When MnSnSe4 (P2/m) (up-up-down-down antiferromagnetic order) is calculated with HSE06 hybrid DFT (remark: doubtful), the energy relative to the parallel start is 55.43 meV per Mn atom.

When KPbGeO3F (P-6m2) is calculated with SevenNet-l3i5 (machine-learned potential), the energy of formation is -1.6 eV per atom.

When C16H28N2O2Hg (C2) is calculated with r2SCAN+rVV10, the energy of formation is -0.2 eV per atom.

When NbCr6Mo (P4/mmm) is calculated with DFT (PBEsol), the volume is 12 Å³ per atom.

We ran rev-vdW-DF2 on HfNbMo2S8 (P-6m2) and found that its calculated band gap is 0.0 eV.

When L10 MnGa (P4/mmm) (+2% uniaxial strain along [110]) is calculated with DFT (PBEsol) (remark: not the ground state), the net moment is 0.0 μB per atom.

We ran r2SCAN meta-GGA on Hf2CoAl3 (P6_3/mmc) and found that its energy of formation is -0.5 eV per atom.

When Ga3Al3P4As2 (P3m1) is calculated with r2SCAN meta-GGA, the mean electron mass is 0.36 electron masses.

When tetragonal YC2 (I4/mmm) ([110] axis strained uniaxially by -2%) is calculated with r2SCAN meta-GGA, the mean transverse strain is 0.285 %.

We ran DFT (PBEsol) on Sc4Fe2O (I4/mmm) (at the lattice parameters of Sc4Ga2O) and found that its calculated band gap is 0.0 eV.

When ZnWS4 (P2/c) is calculated with r2SCAN meta-GGA (remark: doubtful: so small a gap may close between the k-points), the calculated band gap is 0.0 eV.

We ran rVV10 on C6H8Cl2N2Pd (P2/c) and found that its mean electron mass is 1.64 electron masses.

We ran r2SCAN meta-GGA on Pd5Cu (Cmmm) and found that its volume is 14 Å³ per atom.

When Ni5ZnAl2 (Cmmm) is calculated with PET-OMat-S (machine-learned potential), the shear modulus (Hill average) is 81.73 GPa, the Young's modulus (Hill average) is 211.3 GPa, the Poisson's ratio (Hill average) is 0.293, the longitudinal speed of sound in a polycrystal is 6.144 km/s, the transverse speed of sound in a polycrystal is 3.325 km/s and the elastic Debye temperature is 488.2 K.

When Pt3Pd2In (Fddd) (at 10 GPa) is calculated with v2-sregTM, the density of states within about 0.4 eV of the Fermi level is 0.791 states/eV per atom.

We ran PBEsol+DMFT on Co3Pt (P-6m2) and found that its largest lasting moment of a d shell in the paramagnet is 1.008 μB, its largest instantaneous moment of a d shell is 1.692 μB and its mass enhancement of the quasiparticles is 2.473.

We ran r2SCAN meta-GGA on La2CuO4 (I4/mmm) (at the lattice parameters of Gd2CuO4) and found that its density of states within about 0.2 eV of the Fermi level is 0.102 states/eV per atom.

We ran HSE06 hybrid DFT on Au4Ag2Bi3 (C2/m) and found that its density of states within about 0.2 eV of the Fermi level is 0.338 states/eV per atom.

When C8H20Cu2I2N4S4 (P-1) is calculated with HSE06+D3, the volume is 12 Å³ per atom. When C8H20Cu2I2N4S4 (P-1) is measured, the volume is 12.75 Å³/atom (296 K, diffraction).

We ran HSE06 hybrid DFT on CoGe (F-43m) and found that its density of states within about 0.2 eV of the Fermi level is 0.377 states/eV per atom and its mean Fermi velocity is 7.335 10⁵ m/s.

When Ga5Al3Se5S3 (P3m1) ([1-100] axis strained uniaxially by -0.75%) is calculated with HSE06+D3, the volume is 24 Å³ per atom.

When CoGeOS (P4/nmm) is calculated with PBEsol+SOC, the density of states within about 0.2 eV of the Fermi level is 0.475 states/eV per atom.

When YCuO3 (Pbcm) is calculated with r2SCAN meta-GGA, the energy of formation is -2.3 eV per atom.

We ran DFT (PBEsol) on Cu2ZnSiS2Se2 (Fmm2) (at a pressure of 8 GPa) and found that its volume is 18 Å³ per atom.

We ran PET-OMat-S (machine-learned potential) on Ni4AgCuAl2 (R-3m) and found that its lowest optical phonon at the zone centre (negative if imaginary) is 87.82 cm⁻¹.

When VS (Cmcm) (at the lattice parameters of VSe) is calculated with AM05, the largest spin moment on one atom is 2.158 μB.

When ZnTiPt6 (P4/mmm) is calculated with DFT (PBEsol), the volume is 15 Å³ per atom.

When Li3AsO4 (P-43n) (+3% biaxial strain in the (001) plane, other dimensions held) is calculated with PET-OMAD-S (machine-learned potential), the energy relative to the unstrained cell is 8.261 meV/atom and the mean in-plane stress, positive in tension is 3.920 GPa.

We ran HSE06+D3 on ZrTiSe2S2 (P2/m) (+1.5% biaxial strain in the (100) plane) and found that its lattice constant a is 6.072 Å, its lattice constant b is 3.653 Å, its lattice constant c is 6.314 Å, its density is 4.285 g/cm³, its mean distance to the nearest neighbour is 2.502 Å and its shortest distance from Se to its first shell of neighbours is 2.570 Å.

We ran HSE06+D3 on C2H6Hg (P2_1/c) and found that its shortest distance from Hg to its first shell of neighbours is 2.106 Å and its longest distance from Hg to its first shell of neighbours is 2.106 Å.

When Pb3O4 (Pbam) is calculated with optB88-vdW, the mean electron mass is 0.62 electron masses.

When CoAlPb (Pnma) is calculated with WC, the density of states within about 0.4 eV of the Fermi level is 0.648 states/eV per atom.